Computed values

Crystal; Space group; System; Functional; Remark; Result; experimental value
Mn3Co; P-6m2; -; MACE-MPA-0 (machine-learned potential); -; average volume per atom 11 Å³ per atom; -
Heusler Co2MnGa; Fm-3m; -; DFT-PBEsol; -; ΔH_f -0.3 eV/atom; formation enthalpy = -120 kJ/mol (powder, 298 K, high-temperature direct synthesis calorimetry)
Y2ZnAl; P4/mmm; -; PBEsol+SOC; -; density of states within about 0.4 eV of the Fermi energy 0.646 states/eV per atom; -
Ti5V; P-62m; -; DFT (r2SCAN); doubtful: a missing or small moment may come from starting with too little spin, or none; ΔH_f 0.1 eV/atom; -
ZrTiSi2O8; I-4m2; superlattice period 1 + 1; DFT (r2SCAN); -; average volume per atom 10 Å³ per atom; -
Nb2Co2SiGe; P2_1/m; superlattice period 2 + 2; optB86b-vdW; -; density of states within about 0.4 eV of the Fermi energy 0.590 states/eV per atom; -
TbYCuInC; Pmmm; 3 + 3 superlattice; hybrid DFT (HSE06); -; net spin moment 1.2 μB/atom; -
Hf2ZrScNb4; Cmm2; superlattice period 1 + 1; hybrid DFT (HSE06); -; theoretical energy band gap 0.0 eV; -